DFT results

[AM05] monoclinic copper indium aluminum oxide (Cu3In2AlO6) [C2/m]: Voigt–Reuss–Hill shear modulus = 41.69 GPa, aggregate Young's modulus Y (VRH) = 113.7 GPa, Voigt-Reuss-Hill Poisson ratio ν_VRH = 0.364, polycrystalline longitudinal sound velocity = 5.712 km s⁻¹, transverse sound velocity v_t of the polycrystalline aggregate = 2.643 km s⁻¹
[PET-OMAD-S (machine-learned potential)] orthorhombic tantalum niobium phosphide (TaNbP2) [Imm2]: Voigt–Reuss–Hill shear modulus = 100.2 GPa, aggregate Young's modulus Y (VRH) = 255.4 GPa
[Tersoff (force field)] 4H diamond (C): Voigt–Reuss–Hill shear modulus = 574.3 GPa, aggregate Young's modulus Y (VRH) = 1189 GPa, c11 = 1220 GPa, c12 = 59.79 GPa, c13 = -1.72 GPa, c33 = 1282 GPa [experiment: C (diamond, Fd-3m): shear modulus = 536 GPa (isotropic-solid value); C (phase not stated): Young's modulus = 1030 GPa (single crystal, carbon whisker, 2-10 micron, along whisker axis)]
[PET-OMat-S (machine-learned potential)] tetragonal Br1 Ni2 P1 [P-4m2]: Voigt–Reuss–Hill shear modulus = 13.59 GPa, aggregate Young's modulus Y (VRH) = 38.28 GPa, c11 = 100.4 GPa, c12 = 24.56 GPa, c13 = 67.46 GPa, c33 = 169.3 GPa
[SevenNet-0 (machine-learned potential)] cubic K2 O6 Sb1 Ta1 [Fm-3m]: Voigt–Reuss–Hill shear modulus = 105.9 GPa, aggregate Young's modulus Y (VRH) = 257.6 GPa, Voigt-Reuss-Hill Poisson ratio ν_VRH = 0.216, polycrystalline longitudinal sound velocity = 6.938 km s⁻¹, transverse sound velocity v_t of the polycrystalline aggregate = 4.174 km s⁻¹, elastic-constant Debye temperature T_D = 584.0 K
[PET-OMat-S (machine-learned potential)] orthorhombic Cd2 Mg1 S1 Se2 [Imm2]: Voigt–Reuss–Hill shear modulus = 16.28 GPa, aggregate Young's modulus Y (VRH) = 43.81 GPa, Voigt-Reuss-Hill Poisson ratio ν_VRH = 0.346, polycrystalline longitudinal sound velocity = 3.952 km s⁻¹, transverse sound velocity v_t of the polycrystalline aggregate = 1.919 km s⁻¹, elastic-constant Debye temperature T_D = 212.7 K
[PET-OMat-S (machine-learned potential)] orthorhombic Cu6ZnBi intermetallic [Pmm2] (remark: doubtful: it relaxed to a cell whose proportions differ from the given one's by over 8%): Voigt–Reuss–Hill shear modulus = 17.76 GPa, aggregate Young's modulus Y (VRH) = 50.06 GPa, Voigt-Reuss-Hill Poisson ratio ν_VRH = 0.409, polycrystalline longitudinal sound velocity = 3.495 km s⁻¹, transverse sound velocity v_t of the polycrystalline aggregate = 1.369 km s⁻¹, elastic-constant Debye temperature T_D = 190.1 K
[PET-MAD-S 1.6+D3(BJ) (machine-learned potential)] rhombohedral Ge3 Ru4 Si1 [R3]: Voigt–Reuss–Hill shear modulus = 71.44 GPa, aggregate Young's modulus Y (VRH) = 186.3 GPa, c11 = 271.0 GPa, c12 = 110.8 GPa, c13 = 92.16 GPa, c33 = 293.7 GPa
[MACE-MPA-0 (machine-learned potential)] vacancy-ordered double perovskite Rb2SnBr6 [Fm-3m]: Voigt–Reuss–Hill shear modulus = 5.02 GPa, aggregate Young's modulus Y (VRH) = 12.68 GPa, c11 = 16.00 GPa, c12 = 5.36 GPa, c44 = 4.83 GPa, Voigt-Reuss-Hill Poisson ratio ν_VRH = 0.263 [experiment: C11 = 19 GPa (Brillouin scattering / ultrasonics), C12 = 10.4 GPa (Brillouin scattering / ultrasonics), C44 = 8.4 GPa (Brillouin scattering / ultrasonics)]
[MACE-MPA-0 (machine-learned potential)] monoclinic Ag9In2Ga intermetallic [P2/m] (remark: doubtful): Voigt–Reuss–Hill shear modulus = 17.72 GPa, aggregate Young's modulus Y (VRH) = 49.12 GPa, Voigt-Reuss-Hill Poisson ratio ν_VRH = 0.386, polycrystalline longitudinal sound velocity = 3.172 km s⁻¹, transverse sound velocity v_t of the polycrystalline aggregate = 1.368 km s⁻¹, elastic-constant Debye temperature T_D = 173.8 K
[PET-MAD-S 1.6 (machine-learned potential)] monoclinic Ge4 O8 Si1 W1 [P2/m]: Voigt–Reuss–Hill shear modulus = 34.96 GPa, aggregate Young's modulus Y (VRH) = 92.12 GPa
[PET-OMat-S (machine-learned potential)] orthorhombic palladium ruthenium platinum silicide (Pd2RuPtSi8) [Pmm2]: Voigt–Reuss–Hill shear modulus = 9.48 GPa, aggregate Young's modulus Y (VRH) = 27.81 GPa